| crystal | symmetry | case | theory | remark | result | lab value |
|---|---|---|---|---|---|---|
| NaAlTe2 | I4/mcm | - | DFT (PBEsol) | - | crystal density 4.528 g/cc; avg. NN distance rNN 2.834 Å; a 8.126 Å; c-axis length 6.780 Å; mean distance d_avg of the 4 nearest atoms from the Al site 2.648 Å | a = 8.31 Å |
| AgAsO3 | C2/c | - | DFT (PBE) | - | crystal density 4.834 g/cc; avg. NN distance rNN 1.809 Å; a 11.46 Å; unit-cell edge length b 11.08 Å; c-axis length 5.203 Å; conventional unit-cell parameter β 106.4 ° | - |
| LiLa4AgO8 | Cmmm | - | DFT-LDA | - | crystal density 7.263 g/cc; avg. NN distance rNN 2.096 Å; a 5.300 Å; unit-cell edge length b 13.01 Å; c-axis length 5.296 Å; mean distance d_avg of the 4 nearest atoms from the Ag site 1.919 Å | - |
| CuPt-ordered GaP0.5As0.5 | R3m | - | DFT (PBEsol) | - | crystal density 4.771 g/cc; avg. NN distance rNN 2.380 Å | - |
| cubic SrTiO3 | Pm-3m | (110)-plane biaxial strain: +0.8% | DFT (PBEsol) | - | crystal density 5.097 g/cc; avg. NN distance rNN 2.111 Å; d_min(O–first shell) 1.951 Å; longest O bond length in the first coordination shell 1.964 Å; out-of-plane strain normal to (110) -0.498 % | unstrained SrTiO3 (cubic, Pm-3m): density 5.1 g/cm³ (298 K) |
| ScMn2SbO6 | Fm-3m | - | DFT (PBE) | not the ground state | crystal density 4.875 g/cc; avg. NN distance rNN 2.137 Å; a 7.977 Å; mean distance d_avg of the 12 nearest atoms from the Mn site 2.821 Å | - |
| Ba2LaNbO6 | Fm-3m | - | DFT (PBE) | - | crystal density 6.001 g/cc; avg. NN distance rNN 2.259 Å; a 8.737 Å; mean distance d_avg of the 6 nearest atoms from the La site 2.364 Å | a = 8.592 Å (cubic) |
| NiCoB2 | P21/m | - | DFT (PBEsol) | - | crystal density 7.474 g/cc; avg. NN distance rNN 1.942 Å; a 3.884 Å; unit-cell edge length b 2.967 Å; c-axis length 5.370 Å; conventional unit-cell parameter β 90.73 ° | - |
| HgSnSiO | R3m | - | r2SCAN meta-GGA | - | crystal density 6.534 g/cc; avg. NN distance rNN 2.224 Å; a 4.111 Å; c-axis length 18.93 Å; mean distance d_avg of the 4 nearest atoms from the Si site 2.516 Å | - |
| Ti3AlGe2 | P63/mmc | - | DFT (PBE) | - | crystal density 4.843 g/cc; avg. NN distance rNN 2.585 Å; a 3.544 Å; c-axis length 19.91 Å; mean distance d_avg of the 6 nearest atoms from the Ge site 2.556 Å | - |
| Ga3NPAs | P3m1 | - | DFT (PBEsol) | - | crystal density 5.087 g/cc; avg. NN distance rNN 2.170 Å; a 3.688 Å; c-axis length 9.119 Å; mean first-shell distance ⟨R⟩ for the Ga site 2.241 Å | - |
| Ta3SbS10 | P4mm | - | DFT (PBEsol) | - | crystal density 3.127 g/cc; avg. NN distance rNN 2.316 Å; a 6.374 Å; c-axis length 12.88 Å; mean distance d_avg of the 2 nearest atoms from the S site 2.412 Å | - |
| Cd4BeTe5 | R3m | - | DFT (PBEsol) | - | crystal density 5.732 g/cc; avg. NN distance rNN 2.696 Å; a 4.463 Å; c-axis length 55.26 Å; mean distance d_avg of the 4 nearest atoms from the Be site 2.595 Å | - |
| Ir3Ga | Pm-3m | - | r2SCAN meta-GGA | - | crystal density 18.76 g/cc; avg. NN distance rNN 2.725 Å; a 3.853 Å; mean distance d_avg of the 12 nearest atoms from the Ga site 2.725 Å | - |
| ordered In0.75Ga0.25Sb | P-43m | - | DFT (PBEsol) | - | crystal density 5.649 g/cc; avg. NN distance rNN 2.732 Å; a 6.422 Å; mean distance d_avg of the 4 nearest atoms from the Sb site 2.782 Å | - |
| GeZrN2 | P-6m2 | - | DFT (PBEsol) | - | crystal density 6.463 g/cc; a 3.138 Å; c-axis length 5.779 Å; mean distance d_avg of the 6 nearest atoms from the Ge site 2.413 Å | - |